At the PBEsol level, pyrargyrite Ag3SbS3 (R3c) (-2.4% biaxial strain in the (0001) plane) shows an atomic volume of 21.1 Å³ per atom. Measurements on unstrained Ag3SbS3 (R3c) find a volume of 21.94 Å³/atom (diffraction).
At the PBE+D3(BJ) level, HfSnS2Se2 (P3m1, #156) (at 4 GPa) shows an atomic volume of 21.7 Å³ per atom.
At the PBEsol level, PbMgSeTe (P3m1, #156) (at 4.5 GPa) shows an atomic volume of 30.4 Å³ per atom.
According to PBE, ordered Mg0.5Zn0.5Se (R-3m, #166) has an atomic volume of 20.2 Å³ per atom.
According to PET-OMat-S (machine-learned potential), Ti3C2Cr (P63/mmc) has an atomic volume of 12.1 Å³ per atom.
According to GFN1-xTB (tight binding), hcp Ag (P63/mmc, #194) has an atomic volume of 18.9 Å³ per atom. As measured, Ag (P63/mmc) has a volume of 17.81 Å³/atom (diffraction).
At the LDA level, LiBeP (P4/nmm, #129) (+1.5% biaxial strain in the (001) plane) shows an atomic volume of 12.7 Å³ per atom. Measurements on unstrained LiBeP (P4/nmm) find a volume of 13.15 Å³/atom (diffraction).
According to PBEsol, AuAg8In2Sb (Amm2, #38) (+1.6% biaxial strain in the (001) plane) has an atomic volume of 18.5 Å³ per atom.
According to SevenNet-l3i5 (machine-learned potential), SnSi5C6 (P3m1) (-3% uniaxial strain along [0001]) has an atomic volume of 11.2 Å³ per atom.
According to PBE, ordered Sn0.375Ge0.625 (Pm, #6) has an atomic volume of 28.7 Å³ per atom.
At the r2SCAN level, Hf5O4N (R-3m, #166) shows an atomic volume of 11.7 Å³ per atom.
According to PBEsol, ErNbC2 (R-3m, #166) has an atomic volume of 12.5 Å³ per atom.
According to SevenNet-l3i5 (machine-learned potential), ordered Al0.25In0.5Ga0.25As (P-42m, #111) (-0.8% uniaxial strain along [001]) has an atomic volume of 26.6 Å³ per atom.
According to vdW-DF-cx, ordered W0.75Mo0.25S0.5Te1.5 (Pm, #6) (at 4 GPa) has an atomic volume of 22.1 Å³ per atom.
At the spline MEAM (force field) level, Si (C2/m, #12) shows an atomic volume of 20.3 Å³ per atom. When Si (Fd-3m) is measured, the volume is 20.02 Å³/atom (diffraction).
According to r2SCAN, Ni3Ag3In2 (R3m) (at 3 GPa) has an atomic volume of 15.1 Å³ per atom.
At the AM05 level, ZnSiN2 (R3m) shows an atomic volume of 10.5 Å³ per atom.
At the LDA level, ordered Nb0.8Ta0.2N (R-3m, #166) shows an atomic volume of 10.4 Å³ per atom.
According to GFN1-xTB (tight binding), Co3NiSi4 (R3, #146) (-1.5% uniaxial strain along [1-100]) has an atomic volume of 11.6 Å³ per atom.
At the PET-MAD-S 1.6 (machine-learned potential) level, Pb2TiSnO6 (P4/mmm, #123) (at 6 GPa) shows an atomic volume of 12.5 Å³ per atom.
At the AM05 level, M'-YTaO4 (P2/c, #13) shows an atomic volume of 12.2 Å³ per atom. As measured, it has a volume of 12.22 Å³/atom (diffraction).
According to vdW-DF-cx, TiO2 (P6222, #180) has an atomic volume of 19.6 Å³ per atom. In experiments on TiO2 (P42/mnm), the volume is 10.39 Å³/atom (300 K, diffraction).
At the LDA level, B2NP (R3m, #160) (+2% biaxial strain in the (0001) plane) shows an atomic volume of 8.9 Å³ per atom.
According to PBE, Na3H6AsO7 (R3, #146) has an atomic volume of 9.8 Å³ per atom.
According to PW91, PbZn4S5 (R3m, #160) has an atomic volume of 22.9 Å³ per atom.
At the Stillinger-Weber (force field) level, ordered Cd0.4Hg0.6Se0.6Te0.4 (R3m, #160) shows an atomic volume of 30.2 Å³ per atom.
At the PET-OMat-S (machine-learned potential) level, TaVN2 (Amm2, #38) (+0.8% biaxial strain in the (001) plane) shows an atomic volume of 10.0 Å³ per atom.
According to PBE, hexagonal Laves phase HfAl2 (+1.6% biaxial strain in the (0001) plane) has an atomic volume of 17.8 Å³ per atom.
At the PBEsol level, defect chalcopyrite CdIn2Te4 (I-4, #82) shows an atomic volume of 34.5 Å³ per atom. Measurements on CdIn2Te4 (I-4) find a volume of 34.10 Å³/atom (diffraction).
According to PBEsol, Nb2WCrN4 (Amm2, #38) (+2% biaxial strain in the (001) plane) has an atomic volume of 10.2 Å³ per atom.
According to PET-OMat-S (machine-learned potential), purple plague (AuAl2) (+1.6% uniaxial strain along [001]) has an atomic volume of 18.5 Å³ per atom. As measured, unstrained AuAl2 (Fm-3m) has a volume of 18.00 Å³/atom (diffraction).
At the LDA level, ordered Mo0.5W0.5S2 (P-6m2, #187) (-1% biaxial strain in the (0001) plane) shows an atomic volume of 16.7 Å³ per atom.